Band gap, by material and method

LaCo2AsN (Cmcm): expt.: 0 eV (metallic, no gap) | calculated: r²SCAN 0.00 eV; GGA-PBEsol 0.00 eV; HSE 0.00 eV
Ga(IO3)3 (P63): expt.: 3.94 eV (powder, optical measurement) | calculated: PBE0 5.66 eV; GGA-PBEsol 3.11 eV; LDA 3.00 eV
CeFeGe3 (I4mm): expt.: 0 eV (a metal, no gap) | calculated: HSE 0.00 eV; GGA-PBE 0.00 eV; r²SCAN 0.00 eV
beta-YbAlB4: expt.: 0 eV (β, a metal, no gap) | calculated: r²SCAN 0.00 eV
triclinic rubrene (C42H28): expt.: 2.4 eV (optical gap, lowest singlet exciton); 2.38 eV (optical gap, 20 K, transmission EELS); 2.9 eV (lower end of the quoted range of measured gaps); 3.4 eV (upper end of the quoted range of measured gaps) | calculated: PBEsol+D3(BJ) 1.32 eV; LDA 1.33 eV; HSE06+D3 1.93 eV
phenakite (Be2SiO4): expt.: 8.5 eV (single crystal, 300 K, estimate from VUV reflection and luminescence excitation spectra) | calculated: GGA-PBEsol 5.83 eV; GGA-PBE 5.82 eV; HSE 7.89 eV
Bi3O4Cl (C2/c): expt.: 2.79 eV (optical gap, at an unstated temperature, on a powder); 3.16 eV (powder, optical absorption edge) | calculated: GGA-PBEsol 2.23 eV; HSE 3.61 eV; LDA 0.69 eV
h-BN (P63/mmc): expt.: 5.9 eV (hexagonal); 6.4 eV (hexagonal, approximate) | calculated: GW (G0W0@PBE) 5.08 eV; r²SCAN 4.15 eV; LDA 3.38 eV
La5Cu6O4S7 (Imma): expt.: 2.0 eV (optical gap, orthorhombic layered oxysulfide, powder, 298 K, diffuse reflectance) | calculated: r²SCAN 0.00 eV; HSE 0.00 eV
YbMn2Sb2 (P-3m1): expt.: 0.4 eV (single crystal, thermal activation of resistance) | calculated: r²SCAN 0.00 eV; GGA-PBE 0.00 eV; HSE 0.61 eV
sarcopside-type Ni3(PO4)2 (P21/c): expt.: 4.74 eV (powder, diffuse reflectance) | calculated: mBJ 4.93 eV; HSE 4.96 eV; GGA-PBEsol 0.84 eV
anti-Th3P4-type Gd4Sb3: expt.: 0 eV (anti-Th3P4 type (anti D7_3), metallic, no gap) | calculated: r²SCAN 0.00 eV; r2SCAN+rVV10 0.00 eV
CrB-type ZrAl (Cmcm): expt.: 0 eV (metallic, no gap) | calculated: HSE 0.00 eV; GGA-PBEsol 0.00 eV; r²SCAN 0.00 eV
α-AgF2 (Pbca): expt.: 2.2 eV (alpha-AgF2, ceramic, spectroscopic ellipsometry) | calculated: LDA 0.00 eV; GW (G0W0@r2SCAN) 1.89 eV; r²SCAN 0.74 eV
Nb3Se4 (P63/m): expt.: 0 eV (a metal, no gap) | calculated: GGA-PBEsol 0.00 eV; r2SCAN+D4 0.00 eV; LDA 0.00 eV
bytízite (Cu3SbSe3): expt.: 0.95 eV (powder, 295 K, optical absorption edge) | calculated: r²SCAN 0.73 eV; PBE0 2.16 eV; GGA-PBEsol 0.41 eV